{"compound": "Ge5Si7", "space_group": "P3m1", "system": "substitutional gallium on the silicon site (site 6 of 7), substituted fraction x = 1/21", "method": "GGA-PBE", "length of lattice vector a [angstrom]": 3.950, "lattice constant c [angstrom]": 19.32, "mean dopant–neighbour distance over the 4 closest atoms [angstrom]": 2.435, "change in cell volume per atom [%]": 0.414}
{"compound": "YLuO3", "space_group": "P-3m1", "system": "substitutional calcium on the lutetium site, substituted fraction x = 1/6", "method": "GGA-PBEsol", "length of lattice vector a [angstrom]": 3.604, "lattice constant c [angstrom]": 11.44, "mean dopant–neighbour distance over the 7 closest atoms [angstrom]": 2.428, "change in cell volume per atom [%]": 1.325}
{"compound": "15R-SiC", "system": "substitutional nitrogen on the carbon site (site 4 of 5), substituted fraction x = 1/20", "method": "LDA", "length of lattice vector a [angstrom]": 3.054, "lattice constant c [angstrom]": 37.44, "mean dopant–neighbour distance over the 4 closest atoms [angstrom]": 1.901, "change in cell volume per atom [%]": -0.496}
{"compound": "alpha-Ti", "space_group": "P6_3/mmc", "system": "vanadium substitutional, substituted fraction x = 1/36", "method": "GGA-PBEsol", "length of lattice vector a [angstrom]": 2.892, "lattice constant c [angstrom]": 4.591, "mean dopant–neighbour distance over the 12 closest atoms [angstrom]": 2.836, "change in cell volume per atom [%]": -0.613}
{"compound": "Ga2TeSe", "system": "sheet", "method": "GGA-PBE", "length of lattice vector a [angstrom]": 3.980, "average distance from each atom to its closest neighbor [angstrom]": 2.540, "vertical height h between the lowest and highest atoms [angstrom]": 4.922, "mean bond length at the Se site for 3-fold coordination [angstrom]": 2.550}
{"compound": "Bi2Te3", "space_group": "R-3m", "method": "PBE+D3(BJ)", "length of lattice vector a [angstrom]": 4.387, "lattice constant c [angstrom]": 30.26, "observed": "a = 4.383, c = 30.487 Å (hexagonal)"}
{"compound": "TaMoSe2S2", "space_group": "Cm", "method": "PBE+D3(BJ)", "length of lattice vector a [angstrom]": 12.19, "cell parameter along the b axis [angstrom]": 3.297, "lattice constant c [angstrom]": 5.723, "theoretical density [g/cm³]": 7.293, "average distance from each atom to its closest neighbor [angstrom]": 2.464, "lattice angle β of the conventional cell [°]": 99.00}
{"compound": "α-LiAlO2", "space_group": "R-3m", "system": "substitutional germanium on the aluminum site, +1% equibiaxial strain in (0001) ∥ cubic {111}, replacing 1 in every 13", "method": "GGA-PBEsol", "length of lattice vector a [angstrom]": 2.831, "lattice constant c [angstrom]": 14.23, "mean dopant–neighbour distance over the 6 closest atoms [angstrom]": 2.056, "change in cell volume per atom [%]": 0.590}
{"compound": "In2Ga4AsSb5", "space_group": "Pm", "system": "substitutional lead on the indium site (next to 4 Sb), substituted fraction x = 1/4", "method": "GGA-PBEsol", "length of lattice vector a [angstrom]": 7.585, "cell parameter along the b axis [angstrom]": 4.396, "lattice constant c [angstrom]": 10.80, "mean dopant–neighbour distance over the 4 closest atoms [angstrom]": 2.876, "change in cell volume per atom [%]": 1.621}
{"compound": "Na3Pb2", "space_group": "C2/m", "method": "LDA", "length of lattice vector a [angstrom]": 15.21, "cell parameter along the b axis [angstrom]": 5.290, "lattice constant c [angstrom]": 3.549, "theoretical density [g/cm³]": 5.620, "average distance from each atom to its closest neighbor [angstrom]": 3.256, "lattice angle β of the conventional cell [°]": 90.13}
{"compound": "SrCo2As2", "space_group": "I4/mmm", "method": "GGA-PBEsol", "length of lattice vector a [angstrom]": 3.909, "lattice constant c [angstrom]": 11.43, "observed": "a = 3.947, c = 11.773 Å (ThCr2Si2-type body-centred tetragonal, diffraction)"}
{"compound": "FeNiB2", "space_group": "P21/m", "method": "GGA-PBEsol", "length of lattice vector a [angstrom]": 3.924, "cell parameter along the b axis [angstrom]": 3.016, "lattice constant c [angstrom]": 5.200}
{"compound": "TiSiC2", "space_group": "P3m1", "system": "substitutional arsenic on the carbon site (site 6 of 6), substituted fraction x = 1/24", "method": "GGA-PBEsol", "length of lattice vector a [angstrom]": 3.193, "lattice constant c [angstrom]": 16.12, "mean dopant–neighbour distance over the 4 closest atoms [angstrom]": 2.299, "change in cell volume per atom [%]": 2.544}
{"compound": "MgZn2S3", "space_group": "P3m1", "method": "GGA-PBEsol", "length of lattice vector a [angstrom]": 3.848, "lattice constant c [angstrom]": 18.98}
{"compound": "ZrTa2C3", "space_group": "P-3m1", "system": "substitutional boron on the carbon site (site 2 of 4), substituted fraction x = 1/18", "method": "r²SCAN", "length of lattice vector a [angstrom]": 3.219, "lattice constant c [angstrom]": 15.77, "mean dopant–neighbour distance over the 6 closest atoms [angstrom]": 2.313, "change in cell volume per atom [%]": 0.521}
{"compound": "NiAs-type BiNi", "space_group": "P63/mmc", "method": "GGA-PBEsol", "length of lattice vector a [angstrom]": 4.103, "lattice constant c [angstrom]": 5.162, "theoretical density [g/cm³]": 11.81, "average distance from each atom to its closest neighbor [angstrom]": 2.639, "shortest interatomic distance [angstrom]": 2.581, "observed": "a = 4.08 Å (NiAs type)"}
{"compound": "TiAlC2", "space_group": "R-3m", "method": "GGA-PBE", "length of lattice vector a [angstrom]": 3.076, "lattice constant c [angstrom]": 14.67}
{"compound": "CdHgSSe", "space_group": "R3m", "method": "GGA-PBEsol", "length of lattice vector a [angstrom]": 4.232, "lattice constant c [angstrom]": 20.75, "theoretical density [g/cm³]": 6.562, "average distance from each atom to its closest neighbor [angstrom]": 2.568, "mean bond length at the S site for 4-fold coordination [angstrom]": 2.552}
{"compound": "ScZr2CN2", "space_group": "P3m1", "system": "Nb substituting for Zr (next to 3 C and 3 N), 25% Nb", "method": "GGA-PBEsol", "length of lattice vector a [angstrom]": 3.213, "lattice constant c [angstrom]": 7.834, "mean dopant–neighbour distance over the 6 closest atoms [angstrom]": 2.234, "change in cell volume per atom [%]": -2.523}
{"compound": "alpha-Si3N4", "space_group": "P31c", "system": "Ge substituting for Si (site 2 of 2), 1 in 12", "method": "GGA-PBE", "length of lattice vector a [angstrom]": 7.857, "lattice constant c [angstrom]": 5.685, "mean dopant–neighbour distance over the 4 closest atoms [angstrom]": 1.836, "change in cell volume per atom [%]": 1.571}
{"compound": "Y2PCl3", "space_group": "P4/mmm", "system": "substitutional silicon on the phosphorus site, substituted fraction x = 1/4", "method": "GGA-PBEsol", "length of lattice vector a [angstrom]": 5.511, "lattice constant c [angstrom]": 5.214, "mean dopant–neighbour distance over the 4 closest atoms [angstrom]": 2.866, "change in cell volume per atom [%]": 1.126}
{"compound": "SnGe3Si2N8", "space_group": "Pm", "system": "Bi substituting for Ge (site 1 of 3), 1 in 6", "method": "GGA-PBE", "length of lattice vector a [angstrom]": 8.209, "cell parameter along the b axis [angstrom]": 3.152, "lattice constant c [angstrom]": 8.155, "mean dopant–neighbour distance over the 4 closest atoms [angstrom]": 2.167, "change in cell volume per atom [%]": 3.587}
{"compound": "hcp La", "space_group": "P6_3/mmc", "method": "r²SCAN", "length of lattice vector a [angstrom]": 3.814, "lattice constant c [angstrom]": 6.032, "theoretical density [g/cm³]": 6.070, "average distance from each atom to its closest neighbor [angstrom]": 3.734, "mean bond length at the La site for 12-fold coordination [angstrom]": 3.774, "observed": "La (hexagonal close-packed, P63/mmc): density 6.17 g/cm³ (293 K)"}
{"compound": "TiMo3C2N2", "space_group": "P-3m1", "system": "substitutional oxygen on the carbon site, 25% O-doped", "method": "r²SCAN", "length of lattice vector a [angstrom]": 2.886, "lattice constant c [angstrom]": 11.35, "mean dopant–neighbour distance over the 6 closest atoms [angstrom]": 2.262, "change in cell volume per atom [%]": 0.067}
{"compound": "WSeTe", "system": "P substituting for Se in a sheet, 1 in 12", "method": "r²SCAN", "length of lattice vector a [angstrom]": 3.439, "vertical height h between the lowest and highest atoms [angstrom]": 3.487, "mean dopant–neighbour distance over the 3 closest atoms [angstrom]": 2.398, "relative change in area per atom [%]": 0.269}
{"compound": "BiRu2AsO6", "space_group": "R3", "system": "substitutional phosphorus on the arsenic site, substituted fraction x = 1/4", "method": "GGA-PBEsol", "length of lattice vector a [angstrom]": 5.621, "lattice constant c [angstrom]": 12.75, "mean dopant–neighbour distance over the 3 closest atoms [angstrom]": 1.741, "change in cell volume per atom [%]": 0.713}
{"compound": "MgCdZnTe3", "space_group": "P6_3mc", "system": "substitutional chlorine on the tellurium site (next to 1 Cd and 3 Mg), substituted fraction x = 1/18", "method": "GGA-PBEsol", "length of lattice vector a [angstrom]": 4.486, "lattice constant c [angstrom]": 22.06, "mean dopant–neighbour distance over the 4 closest atoms [angstrom]": 2.914, "change in cell volume per atom [%]": 0.680}
{"compound": "Hf2Ta3Nb3C8", "space_group": "Cm", "system": "substitutional oxygen on the carbon site (site 1 of 8), 12.5% O-doped", "method": "r²SCAN", "length of lattice vector a [angstrom]": 20.95, "cell parameter along the b axis [angstrom]": 3.179, "lattice constant c [angstrom]": 5.534, "mean dopant–neighbour distance over the 6 closest atoms [angstrom]": 2.356, "change in cell volume per atom [%]": 0.011}
{"compound": "Ba4Ta2O9", "space_group": "P63/m", "method": "GGA-PBEsol", "length of lattice vector a [angstrom]": 6.047, "lattice constant c [angstrom]": 16.45, "observed": "a = 6.189, c = 16.128 Å (diffraction)"}
{"compound": "ordered Hg0.5Zn0.5S", "space_group": "P3m1", "system": "substitutional silver on the mercury site (site 1 of 2), substituted fraction x = 1/8", "method": "GGA-PBEsol", "length of lattice vector a [angstrom]": 3.931, "lattice constant c [angstrom]": 13.14, "mean dopant–neighbour distance over the 4 closest atoms [angstrom]": 2.428, "change in cell volume per atom [%]": -1.140}
{"compound": "MgZn2Se3", "space_group": "P3m1", "method": "r²SCAN", "length of lattice vector a [angstrom]": 4.066, "lattice constant c [angstrom]": 9.990}
{"compound": "CuNiS2", "space_group": "P3m1", "method": "GGA-PBEsol", "length of lattice vector a [angstrom]": 3.589, "lattice constant c [angstrom]": 16.38, "theoretical density [g/cm³]": 5.082, "average distance from each atom to its closest neighbor [angstrom]": 2.173, "mean bond length at the S site for 4-fold coordination [angstrom]": 2.192}